We ran PET-OMat-S (machine-learned potential) on Y2SSe2 (P-6m2) and found that its bulk modulus is 56 GPa. When orthorhombic AlGa₂PAs₂ (Imm2) is calculated with PET-OMat-S+D3(BJ) (machine-learned potential), the bulk modulus is 73 GPa. When rhombohedral SnPt₂Cr₂Sb (R3m) is calculated with PET-OMat-S (machine-learned potential) (remark: not the ground state), the bulk modulus is 114 GPa. When tetragonal Al₂Ru (P4/mmm) is calculated with PBEsol, the bulk modulus is 142 GPa. When rock-salt HfN (Fm-3m) is calculated with LDA, the bulk modulus is 309 GPa. In experiments on it, the bulk modulus is 306 GPa (rock salt). When monoclinic ZnMn₂CdS₄ (Pm) is calculated with MACE-MPA-0 (machine-learned potential) (remark: not the ground state), the bulk modulus is 50 GPa. When CdS (F-43m) (on the lattice of CdSe) is calculated with PBE, the bulk modulus is 27 GPa. In experiments on unstrained CdS (P63mc), the bulk modulus is 62 GPa. When FePt2Co (Pmmm) is calculated with PET-OMat-S (machine-learned potential), the bulk modulus is 69 GPa. We ran PET-MAD-S 1.6 (machine-learned potential) on Li3Al2Bi2 (C2/m) and found that its bulk modulus is 27 GPa. We ran PET-OMat-S (machine-learned potential) on hexagonal CrMo₃N₄ (P6̄m2) (ordering with P3m1 symmetry, 6% of pairs unlike) and found that its bulk modulus is 306 GPa. We ran PET-OMAD-S (machine-learned potential) on LuAlP2 (P3m1) and found that its bulk modulus is 67 GPa. We ran PBE on tetragonal CrSi₂ (I4/mmm) and found that its bulk modulus is 195 GPa. Experimentally, CrSi2 (P6222) has a bulk modulus of 172 GPa (single crystal). When Na4LiBr5 (I4/mmm) is calculated with PBE, the bulk modulus is 20 GPa. We ran PET-OMAD-S (machine-learned potential) on orthorhombic K₆Cl₅Br (Cmmm) and found that its bulk modulus is 21 GPa. We ran CHGNet 0.3.0 (machine-learned potential) on trigonal Cd₂BaP₂ (P3̄m1) (lattice fixed to that of BaCd₂As₂) and found that its bulk modulus is 29 GPa. We ran LDA on hexagonal InTe (P6₃/mmc) (lattice fixed to that of InSe) and found that its bulk modulus is 69 GPa. In experiments on InTe (I4/mcm), the bulk modulus is 28.7 GPa (high-pressure diffraction).